orthorhombic SrMgAg (0 0 1) surface in Pnma, 8.8-Å-thick slab / vdW-DF-cx / work function Φ 1.6 eV
tetragonal CaZn4Al2 in I4/mmm, V_Ca[0] center, supercell size: 28 atoms, reference: pure elements / MS-PBEl (remark: doubtful: it includes the strain energy of another functional's geometry) / formation energy 1.5 eV
VCr2CoRh4 in I4/mmm / DFT (PBEsol) (remark: doubtful) / theoretical density 10.35 g/cc / mean nearest-neighbour distance 2.593 angstrom / unit cell dimension a 5.281 angstrom / cell parameter along the c axis 7.197 angstrom / average nearest-neighbor distance around Rh (CN = 12) 2.609 angstrom / average nearest-neighbor distance around Co (CN = 12) 2.609 angstrom
hexagonal Nb4InB2P (11-20) surface in P-6m2, 6.5-Å-thick slab / DFT (PBEsol) / surface energy 2.9 J m⁻²
SrCuNiF6 in C2, neutral F vacancy (site 3 of 3), 27-atom cell / DFT (r2SCAN) / largest displacement of a host atom 0.315 angstrom
TlF, (010) slab, ~9 Å thick, outermost Tl replaced by In / hybrid DFT (HSE06) / computed smallest direct gap 3.126 eV
Zr3Ta2C5, (100) slab, ~14 Å thick ({211} of the parent cubic lattice) / HISS / work function Φ 4.8 eV
tetragonal V5S4 in I4/m, I_S center, 1 out of 12 / HISS / density of states N(E) averaged over approximately EF ± 0.4 eV 0.342 states/eV per atom
monoclinic Mg2TeO5 in C2/c, In_Mg center, with 8.33% indium / MGGAC / computed maximum gap around the Fermi energy 3.165 eV / computed E_LUMO − E_HOMO 0.000 eV
half-Heusler ZrIrAs (1 1 0) surface, 12.9-Å-thick slab / SevenNet-l3i5 (machine-learned potential) / surface energy 1.3 J m⁻²
InAlSb2 in P-4m2, (100) surface, 6.7 Å film / DFT (r2SCAN) / computed smallest direct gap 0.746 eV
Ta3O7F in Cmmm, (010) surface, 5.3 Å film / EV93 / conduction band minimum below the vacuum level 2.8 eV
tetragonal LiCuIn2Se4 in I-42m, V_Se[0] center, supercell size: 32 atoms, reference: pure elements / DFT (r2SCAN) / formation energy 2.6 eV
Pb7Se3Te4 in Cm / DFT (PBEsol) / unit cell dimension a 7.704 angstrom / lattice constant b 4.453 angstrom / cell parameter along the c axis 25.57 angstrom
rhombohedral Ba2La2ZnW2O12 in R-3, W_i[0] center, 38 atoms per supercell / HSEsol / computed maximum gap around the Fermi energy 1.601 eV / computed E_LUMO − E_HOMO 0.512 eV / total magnetization of the cell 2 μB / maximum atom-resolved spin moment 1.147 μB [lab value: undoped Ba2La2ZnW2O12 (R-3): band gap 3.75 eV (powder, diffuse reflectance)]
monoclinic V3Se4 (1 1 0) surface in C2/m, 9.6-Å-thick slab / DFT (r2SCAN) (remark: not the ground state) / work function Φ 5.0 eV
hexagonal HfCoAl (10-10) surface in P-62m, 5.9-Å-thick slab / DFT (PBEsol) / surface energy 2.4 J m⁻²
tetragonal Mg3Hg2Se5 in I-4m2, Sb_Se center (next to 4 Hg), 1 out of 25 / DFT (PBEsol) / substitution energy 1.4 eV
trigonal Ni2AgIn2 (10-10) surface in P-3m1, 11.2-Å-thick slab / DFT (r2SCAN) (remark: doubtful: the cell's symmetry or starting geometry may have kept it from a lower structure) / surface energy 1.4 J m⁻²
monoclinic MgLa2RhO6 (0 1 0) surface in P2_1/c, 8.4-Å-thick slab / DFT (PBEsol) / computed energy band gap 0.0 eV
Zr3AlS in Cmcm, neutral S interstitial, 30-atom cell, from the pure elements / DFT (LDA) (remark: doubtful: it includes the strain energy of another functional's geometry) / formation energy -1.6 eV
tetragonal CuO in P4_2/mmc, S_O center, 1 out of 16 / r²SCAN+D3(BJ) (remark: doubtful: a missing or small moment may come from starting with too little spin, or none) / density of states N(E) averaged over approximately EF ± 0.4 eV 0.544 states/eV per atom
trigonal Fe3Al2Si in P-3m1, Cu_Fe center (8-fold site), 1 out of 27 / DFT (PBEsol) (remark: doubtful) / total magnetization of the cell 6.306 μB / maximum atom-resolved spin moment 0.344 μB
orthorhombic FeAg3F7 in Cmmm, Br_F center (2-fold site), with 14.3% bromine / hybrid DFT (HSE06) (remark: not the ground state) / density of states N(E) averaged over approximately EF ± 0.4 eV 0.123 states/eV per atom / degree of spin polarisation around EF 99.55 % / total magnetization of the cell 4 μB / maximum atom-resolved spin moment 4.135 μB